First-principles data

formula, symmetry, case, functional, remark, result, experiment
Cd3Na2Te4, P-43m, P = 0.5 GPa, rSCAN, -, average volume per atom 34.0 A^3/atom, -
MgZnSn2O6, R3, +2% biaxial strain in the (11-20) plane, SevenNet-0 (machine-learned potential), -, average volume per atom 12.1 A^3/atom, -
ordered Cs0.5K1.5MnF6, P-4m2, -, r2SCAN, -, net magnetic moment μ 0.33 Bohr magnetons per atom, -
VNiNa2F7, Imma, -, PBE+U, -, highest spin moment of any atom 1.880 Bohr magnetons, -
GaNbP, P-62m, -, SCAN, -, DOS within ~0.2 eV of E_F 0.458 states/eV per atom, -
MgCl2 (magnesium chloride), Fm-3m, -, PBE+D3(BJ), -, average volume per atom 20.7 A^3/atom, MgCl2 (P-3m1): volume 22.68 Å³/atom (diffraction)
TiTaN2, P-6, +0.75% (0001) biaxial strain, PBE, -, DOS within ~0.4 eV of E_F 0.365 states/eV per atom, -
AlGa2B3Sb6, P3m1, -, PBE, doubtful: it includes the strain energy of another functional's geometry, formation energy 0.31 eV atom⁻¹, -
VCuO4, Imma, -, r2SCAN, -, average volume per atom 10.8 A^3/atom, -
GaLuO3, P63/mmc, -, LAK, -, orientationally averaged effective hole mass (harmonic average) 1.211 m_0, -
silicon-XII, -, -, r2SCAN, -, bulk modulus 87 GPa, "bulk modulus 108 GPa (Si-XII (r8), pressure derivative fixed at 5, compression)"
Ge2SiN4, Cc, -1.2% (001) biaxial strain, HSE06@PBE, -, calculated E_g 4.31 eV, -
ordered Hf0.25Ti0.75N, Cmmm, under +1.5% shear between [100] and [010], r2SCAN, -, ⟨d_NN⟩ 2.143 Å; shortest Ti–neighbor distance in the first coordination shell 2.126 Å; first-shell Ti bond distance (max.) 2.161 Å, -
Al2PAs, R3m, +1.2% biaxial strain in the (0001) plane, PET-MAD-S 1.6 (machine-learned potential), without LO-TO splitting, ω_max(Γ) 409 cm-1, -
Zn5FeO6, Cm, -, MACE-MPA-0 (machine-learned potential), -, bulk modulus 125 GPa, -
InSc2N3, C2/m, -2.4% (001) biaxial strain, LDA, -, orientationally averaged effective hole mass (harmonic average) 0.445 m_0; average in-plane stress (tensile positive) -11.80 GPa, -
CoCu3, Cmmm, -, PBE, -, net magnetic moment μ 0.32 Bohr magnetons per atom, -
Na3BrI2, P4/mmm, -, PBEsol, -, average volume per atom 29.4 A^3/atom, -
Al2SbAs, P-4m2, at 4 GPa, MACE-MPA-0 (machine-learned potential), -, average volume per atom 24.9 A^3/atom, -
ordered Hg0.5Cd0.5Se, P3m1, P = 1 GPa, PBE0, -, calculated E_g 1.22 eV, -
hexagonal tungsten carbide, P-6m2, -0.5% (0001) biaxial strain, PBE, -, DOS within ~0.2 eV of E_F 0.140 states/eV per atom; strain energy per atom 1.475 meV per atom; average in-plane stress (tensile positive) -4.432 GPa, -
ordered GeSe0.5Te0.5, -, "nanosheet, in-plane strain: +3%, biaxial", LDA, -, orientationally averaged effective hole mass (harmonic average) 0.142 m_0; strain energy per atom 15.54 meV per atom; mean normal membrane stress (tension positive) 3.878 N/m, -
ordered Ta0.5Nb0.5O2, Cmmm, -, HSE06, -, calculated E_g 0.00 eV, -
Mo2WN3, C2/m, "ordering with C2/m symmetry, 33% of pairs unlike", r2SCAN, -, calculated E_g 0.00 eV, -
ordered CsBr0.75Cl0.25, Im-3m, -, PBEsol, -, formation energy -1.92 eV atom⁻¹, -
HfSiO4 (hafnium silicate), P2/c, P = 8 GPa, SCAN, -, calculated E_g 4.48 eV, HfSiO4 (amorphous) at ambient pressure: band gap 6.0 eV
SnSi4C3Ge2, R3m, at 3 GPa, PET-OMat-S (machine-learned potential), -, average volume per atom 15.2 A^3/atom, -
Ti2NiAl5, P2, -, PBEsol, -, "cell length a 4.743 Å; unit cell dimension b 5.542 Å; c 4.801 Å; density ρ 3.993 g/cm³; ⟨d_NN⟩ 2.668 Å; ∠(a, c) of the conventional cell 107.5 degrees", -
Ta2AlLaO8, C2, +2% (100) biaxial strain, HSE06, -, calculated E_g (direct) 5.004 eV, -
Sb2Te3 (antimony telluride), Pnma, -, PET-OMAD-S+D3(BJ) (machine-learned potential), without LO-TO splitting, ω_max(Γ) 161 cm-1, Sb2Te3 (rhombohedral): highest zone-centre phonon 165 cm⁻¹ (A1g mode)
ordered In0.25Ga0.75Se0.75S0.25, P3m1, -, PET-OMat-S+D3(BJ) (machine-learned potential), -, shear modulus (VRH average) 17.86 GPa; E_VRH 44.78 GPa; c11 85.36 GPa; c12 24.37 GPa; c13 10.44 GPa; c33 37.85 GPa, -
CsPbI3 (cesium lead iodide), P4/mbm, -4.5% (001) biaxial strain, vdW-DF2, -, calculated E_g 1.34 eV, -